Calculated properties

Formula & Space group & Theory & Remark & Result & experimental value \\
\hline
TlSe (100) deposited on Ge (111) & - & r2SCAN+rVV10 & - & work of separation W_sep 1.15 J m⁻²; minimum interfacial distance 2.36 Å; interface dipole barrier 0.258 eV & - \\
Fm-3m Cu(100) on C2/c Ba2ZnO3(001) & - & r2SCAN+rVV10 with HSE06 band edges & this method failed a lab check: a barrier's change between two metals on one substrate & Ec − EF at the interface 1.63 eV; EF − Ev at the interface 2.84 eV & - \\
Zr3SiO8(110) & I-42m & r2SCAN & - & specific surface energy 1.48 J m⁻² & - \\
GdNbO4 (010)/Sr2Sn (100) stack & - & r2SCAN+rVV10 with HSE06 band edges & 4f levels left out & valence band step from the substrate to the film -4.83 eV; conduction band step from the substrate to the film -0.173 eV & - \\
LaPtGe2 (lanthanum platinum germanide) & Cmcm & r2SCAN & - & shear modulus G 48 GPa; Young's modulus (Y) 126 GPa & - \\
Pmmn Cu3Ge(001) on P-6m2 InSe(0001) & - & r2SCAN+rVV10 & this method failed a lab check: work of separation & work of separation W_sep 0.483 J m⁻² & - \\
P213 RhSi(111) on P63/mmc WSe2(0001) & - & r2SCAN+rVV10 & - & minimum interfacial distance 2.56 Å; interface dipole barrier 0.667 eV & - \\
film of Ta3W on a-HfSiO4 & - & r2SCAN with HSE06 band edges & a learned potential made the glass; doubtful & EF − Ev at the interface 4.59 eV & - \\
Zn contact on InP (001) & - & r2SCAN with HSE06 band edges & this method failed a lab check: a barrier's change between two contacts on one III–V crystal; this method failed a lab check: a barrier's change between two nitrides or other such compounds on Si or Ge & Ec − EF at the interface 0.299 eV; EF − Ev at the interface 1.04 eV & - \\
Lu3Si5 on BAs(001) & - & r2SCAN & - & interface energy E_int 0.284 J m⁻² & - \\
Rb2PtS2 (011)/Ar (111) stack, fit 2 & - & r2SCAN+rVV10 with HSE06 band edges & - & valence band step from the substrate to the film 7.65 eV; conduction band step from the substrate to the film -0.355 eV & - \\
F-43m InAs(110) on Imma MgB7(011) & - & r2SCAN+rVV10 with HSE06 band edges & - & valence band step from the substrate to the film -0.0819 eV; conduction band step from the substrate to the film -1.94 eV & - \\
HoAs (100) deposited on Mo2C (111) & - & r2SCAN+rVV10 & - & work of separation W_sep 2.38 J m⁻²; minimum interfacial distance 2.40 Å; Φ(film) − Φ(substrate) -0.119 eV & - \\
Ba2Bi2O5 (100) deposited on Sm2O2S (01-11) & - & r2SCAN+rVV10 & - & work of separation W_sep 0.633 J m⁻²; minimum interfacial distance 2.34 Å; interface dipole barrier -0.564 eV & - \\
SnS (100) deposited on ThCu2P2 (0001) & - & r2SCAN+rVV10 & - & work of separation W_sep 0.676 J m⁻²; minimum interfacial distance 2.45 Å; interface dipole barrier -0.577 eV & - \\
low-cristobalite gallium(III) phosphate & - & HSE06 & - & calculated Eg 6.63 eV & GaPO4 (P3121): band gap 7.1 eV \\
Na2Se (110)/CdTe (110) stack & - & r2SCAN+rVV10 with HSE06 band edges & - & valence band step from the substrate to the film -1.19 eV; conduction band step from the substrate to the film 0.469 eV & - \\
interface of AlGaP (31.25% Al) with AlAsP (68.75% P), coherently strained to (001)-oriented Al0.5625Ga0.4375P & - & HSE06 with spin–orbit coupling & - & conduction band step from the first layer to the second layer -0.384 eV; valence band step from the second layer to the first layer 0.135 eV; calculated energy gap of the first layer 2.22 eV; calculated energy gap of the second layer 1.97 eV & - \\
Sn (110) contact to InS (010) & - & r2SCAN+rVV10 with HSE06 band edges & this method failed a lab check: a barrier's change between two metals on one substrate & Ec − EF at the interface 0.977 eV; EF − Ev at the interface 0.911 eV & - \\
CaAgSi2 (calcium silver silicide) & Cmcm & r2SCAN & the crystal is unstable & energy released upon reaction with solid Ni 1.72 eV per Ni atom & - \\
CoSi2 (111) deposited on trigonal Si3N4 (10-10) & - & r2SCAN+rVV10 & - & minimum interfacial distance 1.69 Å; interface dipole barrier 1.02 eV & - \\
Fm-3m Li2S(110) on F-43m InP(110) & - & r2SCAN+rVV10 & - & work of separation W_sep 1.16 J m⁻²; minimum interfacial distance 2.52 Å; interface dipole barrier -1.10 eV & - \\
WSSe/ZrSSe heterobilayer & - & r2SCAN+rVV10 with HSE06 band edges & - & conduction band step from the bottom layer to the top layer 1.58 eV & - \\
CoNi3Si4 (cobalt nickel silicide) & Pm & r2SCAN & - & ρ_calc 6.11 g/cm3; decomposition energy ΔEd (compound minus competing phases) 8 meV atom⁻¹; cohesive energy (E_coh) 5.14 eV per atom; electronic density of states at the Fermi level N(EF) 0.25 per eV per atom & - \\
PtP2 (100)/LiF (100) stack & - & r2SCAN+rVV10 with HSE06 band edges & - & valence band step from the substrate to the film 3.55 eV; conduction band step from the substrate to the film -6.54 eV & - \\
Nd2O2Se (0001)/SrUO4 (01-12) stack & - & r2SCAN+rVV10 with HSE06 band edges & 4f levels left out & valence band step from the substrate to the film 1.82 eV; conduction band step from the substrate to the film 1.44 eV & - \\
Mo0.75W0.25Te2/PtSTe heterobilayer & - & HSE06 with r2SCAN's spin-orbit shift & - & calculated energy gap of the bottom layer 1.23 eV; calculated energy gap of the top layer 1.33 eV & - \\
Fm-3m Ag(100) on I-42d AgInSe2(110) & - & r2SCAN+rVV10 with HSE06 band edges & this method failed a lab check: a barrier's change between two metals on one substrate & Ec − EF at the interface -0.195 eV; EF − Ev at the interface 1.08 eV & - \\
ScSb (100) deposited on CuFeO2 (01-12) & - & r2SCAN+rVV10 & this method failed a lab check: work of separation & work of separation W_sep 1.05 J m⁻² & - \\
film of LuPb on a-Al2O3 & - & r2SCAN with HSE06 band edges & a learned potential made the glass; doubtful & EF − Ev at the interface 4.94 eV & - \\
double-layer Ta2PdSe6 & - & r2SCAN+rVV10 & this method failed a lab check: work of separation & ideal work of separation 0.339 J m⁻² & - \\
Fm-3m KH(110) on Fd-3m Ge(110), fit 4 & - & r2SCAN+rVV10 & - & work of separation W_sep 1.12 J m⁻²; minimum interfacial distance 1.59 Å; interface dipole barrier -3.48 eV & - \\